First-principles data

r²SCAN predicts that LiInPb2 in P4/mmm has a theoretical VBM–CBM gap of 0.0 eV. HSE predicts that SrZrN2 in R-3m has a theoretical VBM–CBM gap of 1.2 eV. HSE gives BaCdTe2 in C2/c a theoretical VBM–CBM gap of 2.3 eV. HSE gives ZnGaAsS in R3m a theoretical VBM–CBM gap of 1.9 eV. HSE predicts that ordered Na0.5Li0.5BeAs in P4/nmm has a theoretical VBM–CBM gap of 1.8 eV. HSE gives CaSiN2 in Pna21 a theoretical VBM–CBM gap of 4.8 eV. Measurements on CaSiN2 (Pbca) find an optical gap of 4.5 eV (at an unstated temperature, by diffuse reflectance). HSE gives anatase (TiO2) a theoretical VBM–CBM gap of 3.7 eV. When TiO2 (I41/amd) is measured, the band gap is 3.2 eV (anatase). B3LYP predicts that Li2Ti3Pd2AuAl3 in Imm2 has a theoretical VBM–CBM gap of 1.4 eV. HSE predicts that CuSiTe2 in C2/m has a theoretical VBM–CBM gap of 0.0 eV. r²SCAN gives YGa in Cmcm a theoretical VBM–CBM gap of 0.0 eV. HSE predicts that ordered Mg0.8Cd0.2S in I4/m has a theoretical VBM–CBM gap of 3.0 eV. HSE predicts that ordered Zr0.5Ti0.5RuRhAl in P-4m2 has a theoretical VBM–CBM gap of 0.4 eV. HSE predicts that Mg2Cd2SeS3 in R3m has a theoretical VBM–CBM gap of 2.2 eV. r²SCAN gives Hg2In4Bi in P-1 a theoretical VBM–CBM gap of 0.0 eV. r2SCAN+U predicts that SrTa2V2O11 in Cc has a theoretical VBM–CBM gap of 3.2 eV. r2SCAN+rVV10 gives stannite Cu2HgSiTe4 in I-42m a theoretical VBM–CBM gap of 0.3 eV. r²SCAN predicts that RuOsGa2Al2 in P4mm (remark: without spin-orbit coupling) has a theoretical VBM–CBM gap of 0.0 eV. r2SCAN+U gives GeW2O6 in C2/c a theoretical VBM–CBM gap of 0.2 eV. HSE gives ScAlO3 in Pnma a theoretical VBM–CBM gap of 6.2 eV. G0W0 with spin-orbit coupling gives B2AsP in Pna21 a theoretical VBM–CBM gap of 2.0 eV. DD-r2SCANH with spin-orbit coupling predicts that MgWSiO6 in P312 has a theoretical VBM–CBM gap of 4.3 eV. HSE gives ordered AgGa0.5Al0.5Te2 in I-4 a theoretical VBM–CBM gap of 1.6 eV. HSE06+D3 gives TlInSe2 in R3m a theoretical VBM–CBM gap of 0.7 eV. When TlInSe2 (I4/mcm) is measured, the band gap is 1.21 eV (single crystal, indirect). HSE predicts that hexagonal Mg3BN3 has a theoretical VBM–CBM gap of 2.5 eV. r²SCAN gives Si7As5 in P2/m a theoretical VBM–CBM gap of 1.5 eV. HSE gives ordered W0.5Mo0.5B4 in P-6m2 a theoretical VBM–CBM gap of 0.0 eV. r2SCAN+D4 gives Hg2Se in Cmcm a theoretical VBM–CBM gap of 1.1 eV. DD-RSH-CAM with spin-orbit coupling gives beta-NbON a theoretical VBM–CBM gap of 2.8 eV. When NbON (P21/c) is measured, the band gap is 2.1 eV (film). r²SCAN predicts that BaZrTeO6 in P312 has a theoretical VBM–CBM gap of 3.3 eV. DD-RSH-CAM with spin-orbit coupling gives PbTi2GeO6 in R3 a theoretical VBM–CBM gap of 2.9 eV. HSE gives PO2F in Pna21 a theoretical VBM–CBM gap of 7.7 eV. r²SCAN gives Mo3Al2Ge4 in C222 a theoretical VBM–CBM gap of 0.0 eV.